Simulation summary

Ga1 In1 Te3 in Cc / DFT-HSE06 / highest zone-centre vibrational wavenumber from HSE06, excluding the LO shift: 226 cm-1 / IR intensity of the strongest mode (HSE06): 151 km/mol per formula unit / HSE06 total integrated infrared absorption intensity per unit volume: 4.40 km/mol per Å³ / fraction of the total IR intensity in the strongest line (HSE06): 20 % / HSE06 frequency of the most intense IR mode: 170 cm-1
Hf2 Mn3 Ta1 (0001) in P-3m1, no spin / DFT-PBEsol / work function: 3.7 eV
Mo1 N2 Ti1 in P6_3/mmc / DFT-r2SCAN / ρ: 7.33 g/cc / formation energy with respect to competing phases: 202 meV/atom / atomization energy per atom: 6.01 eV per atom / total DOS at the Fermi energy: 0.69 per eV per atom
O6 Rb1 Te2 Y1 in Pnma / DFT-r2SCAN / ρ: 4.80 g/cc / formation energy with respect to competing phases: -33 meV/atom / atomization energy per atom: 4.68 eV per atom
Ca2 Ir2 Mg1 in Immm / DFT-r2SCAN (remark: the magnetic order is undecided) / maximum atomic magnetic moment μ_max: 0.27 Bohr magnetons / saturation magnetisation μ_0M_s: 0.06 T / unsigned degree of spin polarisation at EF: 24 % / ferromagnetic stabilization energy relative to the lowest competing magnetic order: 1 meV per magnetic atom
AgZn3 in P63/mmc / DFT-r2SCAN / incompressibility: 103 GPa
Cd1 Hg2 S3 in Imm2 / DFT-HSE06 / theoretical min. direct gap: 0.91 eV / bandgap calculated with spin–orbit coupling (SOC): 0.90 eV / ρ: 6.54 g/cc / formation energy with respect to competing phases: 2 meV/atom
Zr8O2N3 in C2/m / phonons alone in r2SCAN, at 300 K / mean free path of conduction electrons at 300 K with the r2SCAN meta-GGA: 2.8 nm
Cd1 Li2 O4 Ti1 in I-42m / DFT-r2SCAN / V/N: 12 A^3/atom
Fe2 Ge1 Si1 (001) in P4/mmm, no spin / DFT-r2SCAN / E_surf: 1.4 J m⁻²
Ca2PbO4 in Pbam / DD-r2SCANH with spin-orbit coupling / theoretical Eg: 3.6 eV [observed: band gap 2.94 eV (orthorhombic, powder)]
Ag1 Ga1 S1 Se1 in Cc / r2SCAN+rVV10 / modulus of rigidity: 17 GPa / modulus of elasticity: 46 GPa
B1 Cu1 S1 Se1 in I2_12_12_1 / DFT-r2SCAN / formation energy from the elements: -0.3 eV per atom
Bi2S3 (bismuth sulfide) in Pnma / HSE06+D3 / theoretical Eg: 1.9 eV [observed: band gap 1.3 eV (direct)]
pseudobrookite-type Sc2TiO5 / r2SCAN+U / modulus of rigidity: 70 GPa / modulus of elasticity: 185 GPa
CdInCrS4 in Imma / DFT-r2SCAN / minimum optical vibrational frequency: 65 cm-1
Au2 Ba1 S4 Sn1 in C222_1 / r2SCAN+rVV10 / incompressibility: 38 GPa
As1 In3 Se4 Zn1 in P1 / strained cells' levels (r2SCAN, without spin-orbit coupling) / deformation potential constant E1 for electrons: 2.8 eV
In2 Se1 Sn1 in I-42d / G0W0 from HSE06 with spin-orbit coupling / signed inversion gap at the G0W0 level (negative when bands are inverted): 0.06 eV / energy margin of the class assignment at the G0W0 level: 0.06 eV
Ta4CN3 in Pm-3m / G0W0 from r2SCAN / excited-electron lifetime at 2 eV from one-shot GW: 6.6 fs / G0W0 electron inelastic mean free path at 2 eV: 3.8 nm / G0W0 electron inelastic mean free path at 5 eV: 1.5 nm / G0W0 quasiparticle lifetime of holes 2 eV below the Fermi level: 8.1 fs / inelastic scattering length of holes at 2 eV in the G0W0 approximation: 7.3 nm
Mg1 Nd2 Ni2 in P4/mbm / DFT-r2SCAN / RMS Fermi velocity vF,rms: 3.59 10⁵ m/s
Mg2SnO4 in P-3m1 / DFT-r2SCAN / ρ: 4.57 g/cc / formation energy with respect to competing phases: 229 meV/atom / atomization energy per atom: 4.86 eV per atom [observed: Mg2SnO4 (Fd-3m): density 4.74 g/cm³]
K3 Mn1 O3 in P2_1/c / DFT-r2SCAN / ρ: 2.92 g/cc / formation energy with respect to competing phases: -28 meV/atom / atomization energy per atom: 3.76 eV per atom
Mo3 S4 (10-11) in R-3 / DFT-r2SCAN / work function: 5.3 eV